GGA-PBEsol predicts that Ni9Fe2Mn (Cmmm) (biaxial ε_∥ = -0.5%, (001) plane) has a density of states within about 0.4 eV of the Fermi energy of 0.836 states/eV per atom, a spin polarization around the Fermi energy of -33.38 %, a maximum spin magnetic moment on a single atom of 3.215 μ_B, a strain energy E_s of 0.445 meV atom⁻¹ and a mean in-plane normal stress in the tension-positive convention of -1.378 GPa.

GGA-PBEsol predicts that Ru7W3Ti3 (R3m) (+2.4% biaxial (0001) strain at constant perpendicular cell length) has an average nearest-neighbor distance of 2.614 Å, a smallest first-neighbour distance of tungsten of 2.659 Å and a distance from tungsten to the furthest atom in its first coordination sphere of 3.258 Å.

GGA-PBE gives B2 HfRu (Pm-3m) (remark: doubtful) a volume per atom of 17.0 Å³/atom. Experiment gives it a volume of 16.90 Å³/atom (diffraction).

GGA-PBEsol predicts that Al3GaSc2N6 (Cm) (+1% axial strain in the [100] direction) has a lattice parameter along the a axis of 13.34 Å, a cell length b of 2.988 Å, a lattice parameter c of 5.933 Å, a mass per unit volume of 4.689 g/cm3, an average nearest-neighbor distance of 2.067 Å and a smallest first-neighbour distance of scandium of 2.131 Å.

MACE-MPA-0 (machine-learned potential) gives AlCd2AgS4 (Pmn21) (+3% biaxial (001) strain at constant perpendicular cell length) a strain energy E_s of 14.92 meV atom⁻¹ and a mean in-plane normal stress in the tension-positive convention of 3.104 GPa.

PET-OMat-S (machine-learned potential) gives Nb4AsP3 (Pmm2) (+1% biaxial strain in the (001) plane) a volume per atom of 16.8 Å³/atom.

HSE06@PBE gives NaSi2N3 (Cmc21) (+3.38% shear strain between [100] and [001]) a theoretical smallest valence-to-conduction band gap at the same k-point of 5.786 eV.

GGA-PBE predicts that GeSi6C7 (I-4m2) (remark: doubtful) has an average electron effective mass of 0.33 m0.

GGA-PBEsol gives SnCd2F6 (Cmcm) (remark: doubtful: it includes the strain energy of another functional's geometry) a formation energy per atom of -2.15 eV/atom.

GGA-PBEsol predicts that MoLa2N2O2 (P-6m2) (remark: doubtful) has a spin polarization around the Fermi energy of -20.40 %.

PBE+D3 predicts that CaLi4Se2I2 (P4/mmm) has an average electron effective mass of 0.57 m0.

GGA-PBEsol predicts that chalcopyrite copper thiogallate has a lattice parameter along the a axis of 5.280 Å, a lattice parameter c of 10.48 Å, a mass per unit volume of 4.486 g/cm3 and an average nearest-neighbor distance of 2.274 Å. As measured, CuGaS2 (I-42d) has a = 5.36, c = 10.49 Å (chalcopyrite, 298 K) and a density of 4.45 g/cm³ (single crystal).

GGA-PBEsol predicts that AlCoAg2 (P4/mmm) has a volume per atom of 14.2 Å³/atom.

HSE06@PBE predicts that ordered K0.8Na0.2Cl (C2/m) (+2% biaxial (001) strain at constant perpendicular cell length) has a theoretical energy band gap of 6.14 eV.

GGA-PBEsol gives diamond cubic Si (Fd-3m) a VRH Poisson's ratio of 0.232, a Vickers hardness predicted by an empirical model of 9.244 GPa, a longitudinal wave velocity of the polycrystalline aggregate of 8.697 km s⁻¹, a transverse sound velocity v_t of the polycrystalline aggregate of 5.140 km s⁻¹ and an elastic Debye temperature θ_D of 623.2 K. Experiment gives Si (Fd-3m) a Poisson's ratio of 0.22 (298 K), a Knoop hardness of 1150 kgf/mm² (cubic, 298 K), a longitudinal speed of sound of 8.43 km/s (approximate, anisotropic), a transverse speed of sound of 5.4 km/s and a Debye temperature of 658 K (diamond).

GGA-PBE predicts that Ti3CN2 (Immm) (-2.4% biaxial (001) strain at constant perpendicular cell length) has an average nearest-neighbor distance of 2.083 Å, a smallest first-neighbour distance of titanium of 2.083 Å and a distance from titanium to the furthest atom in its first coordination sphere of 2.133 Å.

GGA-PBEsol predicts that cubic strontium titanium trioxide (+2.4% strain along the [111] axis, no transverse cell relaxation) has a strain energy E_s of 6.731 meV atom⁻¹ and a σ (uniaxial, tension positive) of 7.630 GPa.

GGA-PBEsol predicts that baddeleyite-type titanium(IV) oxide (P21/c) (biaxial ε_∥ = +3%, (100) plane) (remark: doubtful) has a mean in-plane normal stress in the tension-positive convention of 8.260 GPa.

r²SCAN+rVV10 gives zirconium(IV) carbide (ZrC) (P63/mmc) (pressurized to 10 GPa) a DOS(E_F) of 0.142 states/eV per atom.

r²SCAN predicts that Zn2CdO3 (P63mc) has a theoretical energy band gap of 0.55 eV.

r²SCAN predicts that InGa3As4 (P3m1) has a theoretical smallest valence-to-conduction band gap at the same k-point of 0.300 eV. Experimentally, In0.25Ga0.75As (alloy, F-43m) has a band gap of 1.18 eV (film, strained on GaAs, optical measurement).

GGA-PBEsol gives cristobalite-type germanium(IV) oxide (P41212) a theoretical smallest valence-to-conduction band gap at the same k-point of 3.404 eV. When GeO2 (rutile, P42/mnm) is measured, the band gap is 4.68 eV.

LDA predicts that MoW2NbS5Te3 (Pm) has a volume per atom of 20.1 Å³/atom.

SevenNet-0 (machine-learned potential) predicts that NbHf2Sc (Pmm2) (biaxial ε_∥ = -1%, (001) plane) (remark: doubtful: it relaxed to a cell whose proportions differ from the given one's by over 8%) has a strain energy E_s of 0.864 meV atom⁻¹ and a mean in-plane normal stress in the tension-positive convention of -0.605 GPa.